DFT results

Sc2ZrIr9 in P4/mmm, neutral Ir vacancy (site 1 of 4), 24-atom cell, from the pure elements by HSE06 (remark: doubtful: it includes the strain energy of another functional's geometry) => formation energy 2.98 eV
Sb$_4$Se$_3$Te$_3$ in Immm, (010) surface, 6.0 Å slab by LDA (remark: doubtful: it includes the strain energy of another functional's geometry) => surface energy σ 0.31 J m-2
ZrTe$_5$ in Cmcm, Sn$_{Zr}$, sublattice concentration 1/6 by r2SCAN+D3(BJ) => lattice constant a 4.036 Å, unit-cell parameter b 14.99 Å, length of lattice vector c 13.72 Å, average nearest-neighbor distance at the 8-coordinate dopant site 3.206 Å, ΔV/V (per-atom volumes) 2.417 %
Zr3Hf2TiGeSi2 in Amm2 by PET-MAD-S 1.6 (machine-learned potential) => aggregate shear-wave velocity V$_S$ 2.900 km s⁻¹, elastic Debye temperature θ$_D$ 359.7 K
GaAl$_6$P$_2$As$_5$ in R3m, Sn$_{Al}$ (site 6 of 6), sublattice concentration 1/18 by HSE06 => computed ε(lowest unoccupied) − ε(highest occupied) 0.000 eV
TiCo$_4$Al$_5$ in P4/mmm, neutral Co$_{Ti}$, 40-atom simulation cell by r2SCAN (remark: doubtful) => density of electronic states g(E) within roughly 0.4 eV on either side of the Fermi level 0.372 states/eV per atom, spin polarization around the Fermi energy 1.54 %, cell spin magnetic moment 3.764 μ_B, largest local magnetic moment (spin contribution) 1.796 μ_B
Mg$_5$IrPd$_4$ in P4/mmm, (110) surface, 9.0 Å slab by r2SCAN => electron work function 4.17 eV
Rb$_2$CaZn$_2$S$_4$ in C2/m by HSE06 => mean nearest-neighbour distance of S 2.354 Å
Ba$_2$YAg$_3$Bi$_4$ in P$\bar{4}$m2, neutral V$_{Bi}$ (site 1 of 3), 30-atom simulation cell by r2SCAN => density of electronic states g(E) within roughly 0.4 eV on either side of the Fermi level 0.418 states/eV per atom
LaNi$_2$In in Pmma, Mg$_{In}$, sublattice concentration 1/8 by HSE06 => energy of substitution 0.56 eV
ferroelectric LiNbO3 in R3c, Cu substituting for Li, 25% Cu by r2SCAN+D3(BJ) => computed widest gap in the density of states around E$_F$ 1.392 eV, computed ε(lowest unoccupied) − ε(highest occupied) 1.392 eV; vs experiment: undoped LiNbO3 (R3c): optical gap 3.91 eV (UV absorption edge at an absorption coefficient of 20 cm-1)
Zr$_2$IrPtCu$_2$Al$_2$ in P$\bar{4}$m2 by r2SCAN => volume per atom 15.7 A^3/atom